1. SnGeSeTe (space group Pm), +3% biaxial strain in the (001) plane: r²SCAN+rVV10 computed Eg (direct) 0.912 eV
2. AuAlTi2O6 (space group P4/mmm), at 3 GPa: OFR2 computed bandgap energy 0.00 eV
3. Ag-Cu compound Ag₇Cu₃ (space group C2/m, No. 12): MACE-MPA-0 (machine-learned potential) bulk modulus K 91 GPa
4. rubidium gold carbide RbAuC₂ (space group P4/mmm, No. 123): SOGGA11 (remark: doubtful: it relaxed to a cell whose proportions differ from the given one's by over 8%) atomic volume 33.1 Å³/atom
5. ilmenite-type MgSnO₃ (space group R-3, No. 148): DD-RSH-CAM computed bandgap energy 5.84 eV; vs observed: MgSnO3 (phase not stated): optical gap 3.38 eV (film, direct allowed, spray-deposited from 1:1 Mg:Sn solution, annealed at 500 C, Tauc plot)
6. hafnium selenide HfSe₂ (space group P4₂/nmc, No. 137): PET-OMat-S (machine-learned potential) atomic volume 24.2 Å³/atom
7. C₂H₆Zn (space group P2₁/c, No. 14): PET-OMat-S+D3(BJ) (machine-learned potential) lowest zone-centre optic mode frequency (negative when imaginary) 59.41 1/cm
8. calcium copper germanide Ca₂CuGe₂ (space group C2/m, No. 12), -1% strain applied along the [100] axis: r²SCAN lattice parameter along the a axis 10.46 angstrom, lattice parameter b 4.362 angstrom, length of lattice vector c 10.54 angstrom, ρ 4.540 g/cm^3, average nearest-neighbor distance ⟨dNN⟩ 2.733 angstrom, d_min(Ge–first shell) 2.504 angstrom
9. Sc-Ni-Ag compound Sc₃Ni₂Ag₃ (space group P-62m, No. 189): GGA-PBEsol bulk modulus K 105 GPa
10. C18H10Cl2O2S2 (space group P-1), at 0.5 GPa: HSE06+D3 computed Eg (direct) 2.037 eV; vs observed: C18H10Cl2O2S2 (P-1) at ambient pressure: optical gap 2.08 eV (295 K, optical spectroscopy)
11. CsSr2BiO5 (space group Immm), on the lattice of RbSr2BiO5: GGA-PBEsol (remark: doubtful) harmonic average of the effective mass of holes over crystal directions 2.424 m_0
12. gold silver oxide AuAgO₂ (space group R-3m, No. 166): HSE06 computed bandgap energy 0.00 eV
13. Be6CdHgS8 (space group F-43m): GGA-PBEsol median of the energy distribution of optical transitions 6.516 eV
14. lanthanum iron iridium germanide La₂FeIr₄Ge₃ (space group P-4m2, No. 115): GGA-PBEsol (remark: not the ground state) polycrystalline transverse sound velocity 2.201 km/s, Debye temperature ΘD from the average sound velocity 280.6 K
15. barium silver indium oxide Ba₂AgIn₂O₆ (space group C2/m, No. 12): r²SCAN formation energy from the elements -1.82 eV/atom
16. copper silicide Cu₆Si (space group P4/mmm, No. 123): GGA-PBEsol bulk modulus K 148 GPa
17. manganese copper sulfide MnCuS₂ (space group R-3m, No. 166), fixed MnPdS₂ cell: PBEsol+DMFT largest persistent d-electron local moment in the paramagnet 1.931 Bohr magnetons, highest instantaneous on-site magnetic moment of the d electrons 2.460 Bohr magnetons
18. Hf₄Si₂GeZn (space group P-6m2, No. 187): PET-MAD-S 1.6 (machine-learned potential) bulk modulus K 108 GPa
19. V-Pd-Cu compound V₂PdCu (space group P4/mmm, No. 123): r²SCAN electronic DOS in a window of about ±0.2 eV centered on the Fermi energy 0.872 states/eV per atom, Fermi velocity averaged over the Fermi surface 3.252 10⁵ m/s, isotropic shear modulus μ (Hill approximation) 74.91 GPa, aggregate Young's modulus Y (VRH) 199.8 GPa, elastic stiffness constant C11 242.6 GPa, elastic stiffness constant C12 205.3 GPa
20. chromium gallium nitride Cr₂GaN (space group R-3m, No. 166): GGA-PBEsol electronic DOS in a window of about ±0.2 eV centered on the Fermi energy 1.048 states/eV per atom, Fermi velocity averaged over the Fermi surface 2.399 10⁵ m/s, near-EF spin polarization -14.98 %, maximum local spin moment 0.321 Bohr magnetons, total energy with respect to the P63/mmc structure 32.25 meV atom⁻¹; vs observed: Cr2GaN (P63/mmc): ordered moment 1.56 μB (for Cr, 6 K, neutron powder diffraction)
21. Zr₆CBi (space group R-3, No. 148): GGA-PBEsol elastic stiffness constant C33 185.7 GPa, elastic stiffness constant C44 49.67 GPa, Poisson's ratio (Voigt–Reuss–Hill average) 0.293, isotropic aggregate VP 4.806 km/s, polycrystalline transverse sound velocity 2.601 km/s, Debye temperature ΘD from the average sound velocity 314.7 K
22. Fe-Rh compound FeRh₃ (space group P6₃/mmc, No. 194): GGA-PBEsol (remark: not the ground state) formation energy from the elements -0.02 eV/atom
23. barium calcium antimonide Ba₂CaSb₂ (space group P-3m1, No. 164): r²SCAN elastic stiffness constant C13 17.48 GPa, elastic stiffness constant C33 47.16 GPa, elastic stiffness constant C44 15.62 GPa, Poisson's ratio (Voigt–Reuss–Hill average) 0.362, isotropic aggregate VP 3.002 km/s, polycrystalline transverse sound velocity 1.395 km/s
24. As₅P, 2D sheet, +1.5% equibiaxial in-plane strain: GGA-PBEsol (remark: doubtful: the k-points may have missed a band edge, or a crossing of bands) harmonic average of the effective mass of holes over crystal directions 0.196 m_0